Compound  Space group  Case  experimental value  Method  Result
orthorhombic ReWMo2O12  Imm2, no. 44  -  -  WC  density of states within about 0.4 eV of the Fermi energy 0.132 states/eV per atom
trigonal NbWS3Se  P3m1, no. 156  +1% (0001) biaxial strain  -  PBE+D3(BJ)  strain along the (0001) plane normal -0.293 %
tetragonal Sn2ZrTiO6  P4mm, no. 99  -  -  B3LYP  theoretical direct band gap 4.005 eV
monoclinic Zn8S2Se3Te3  Pm, no. 6  -3% (001) biaxial strain  -  Stillinger-Weber (force field)  volume 23 A^3/atom
In5P3As2  R3m  -2.4% biaxial strain in the (0001) plane  -  PBEsol  volume 26 A^3/atom
orthorhombic TiGeSi  F222, no. 22  under uniaxial strain of +1.5% in the [100] direction  -  PBEsol  density of states within about 0.2 eV of the Fermi energy 0.356 states/eV per atom; strain energy 2.134 meV/atom; σ_uniaxial (tensile > 0) 3.689 GPa
Al4As3Sb  R3m  +3.6% biaxial strain in the (10-10) plane  -  HSEsol  theoretical direct band gap 0.874 eV
monoclinic BiSbSeTe2  Cm, no. 8  -1.5% (001) biaxial strain  -  PBE+D3(BJ)  volume 31 A^3/atom
In2GaAlO6  R3  +2.4% biaxial strain in the (0001) plane, other dimensions held  -  HSE06@PBE  theoretical band gap E_g 3.2 eV
rhombohedral bismuth telluride (Bi2Te3)  R-3m, no. 166  -  band gap 0.13 eV (trigonal)  PBE  theoretical band gap E_g 0.2 eV
VO  Pm-3m  -  -  r²SCAN  theoretical band gap E_g 0.0 eV
orthorhombic Y2Re4SiGeC2  Amm2, no. 38  -2.4% (001) biaxial strain  -  r²SCAN  volume 15 A^3/atom
B20 nickel monosilicide  P213, no. 198  -  NiSi (Pnma): Debye temperature 497 K (single crystal, calorimetric, T^3 term of the low-temperature specific heat)  PET-MAD-S 1.6 (machine-learned potential)  speed of sound (longitudinal, polycrystalline) 5.385 km/s; aggregate shear-wave velocity V_S 1.648 km/s; Debye temperature from elastic constants 250.0 K
In2O3  P-4m2  -  In2O3 (cubic, Ia-3): density 7.18 g/cm³ (298 K)  r²SCAN  mass per unit volume 6.555 g/cm^3; mean nearest-neighbor separation 2.192 Å; a-axis length 3.674 Å; c-axis length 5.210 Å; shortest In nearest-neighbor distance 2.148 Å
tetragonal Al2GaN3  I4/mmm, no. 139  -  -  PBE  hole eff. mass (directional harmonic avg.) 0.715 m0
trigonal K3NaTe2O6  P-3, no. 147  -  -  PBEsol  theoretical band gap E_g 3.5 eV